Simulation summary

Task: estimate the rVV10 result for rock-salt magnesium sulfide (space group Fm-3m, cubic).
Answer: bulk modulus 74 GPa
In the lab, it shows a bulk modulus of 78.9 GPa (powder, high-pressure equation of state).

Q: What does PBEsol, Reuss's bound at 300 K, on the crystal relaxed again in that give for scheelite-type lithium gadolinium fluoride?
A: The bulk modulus is 74 GPa.
In the lab, it shows a bulk modulus of 76 GPa (Birch-Murnaghan fit).

Task: estimate the optB86b-vdW result for B1 sodium fluoride.
Answer: bulk modulus 48 GPa
In the lab, NaF (Fm-3m) shows a bulk modulus of 46.5 GPa (ultrasonic).

Q: What does RPBE give for CsCl-type cesium iodide (space group Pm-3m, cubic)?
A: The bulk modulus is 7 GPa.
Experiment gives it a bulk modulus of 12.9 GPa (CsCl structure, 298 K, from single-crystal elastic constants).

Task: estimate the vdW-DF3-opt2 result for β-Ga2O3 (space group C2/m).
Answer: bulk modulus 163 GPa
As measured, Ga2O3 (C2/m) has a bulk modulus of 185 GPa (β, Voigt average from measured single-crystal stiffnesses).

Q: What does optB88-vdW give for B1 rubidium iodide?
A: The bulk modulus is 12 GPa.
When it is measured, the bulk modulus is 10.6 GPa (rocksalt, 293 K).

Q: What does BEEF-vdW give for cattierite (cobalt disulfide)?
A: The bulk modulus is 107 GPa.
In the lab, CoS2 (Pa-3) shows a bulk modulus of 94 GPa (X-ray diffraction in a diamond anvil cell).

Q: What does optB86b-vdW, Reuss's bound, as under hydrostatic pressure give for BaMnF4 (space group Cmc21)?
A: The bulk modulus is 50 GPa.

Task: estimate the B3LYP, Reuss's bound, as under hydrostatic pressure result for B1 Na1 O8 Si3 (space group P-1, triclinic).
Answer: bulk modulus 66 GPa
Experimentally, it has a bulk modulus of 68.7 GPa (triclinic feldspar, B ordered in T1o, high-pressure powder X-ray diffraction).

Task: estimate the RPBE result for face-centered cubic gold.
Answer: bulk modulus 121 GPa
Experimentally, it has a bulk modulus of 167 GPa.

Q: What does RPBE give for C15 ZrMo$_{2}$ (space group Fd-3m, cubic)?
A: The bulk modulus is 181 GPa.
Experimentally, it has a bulk modulus of 200.4 GPa (C15, sample with 5% Mo second phase, 0.7% porosity, ultrasonic velocities).

Task: estimate the BEEF-vdW result for EuF$_{2}$ (europium(II) fluoride) (space group Fm-3m, cubic).
Answer: bulk modulus 58 GPa
Experimentally, it has a bulk modulus of 64.4 GPa (fluorite, 300 K, adiabatic, ultrasonic pulse).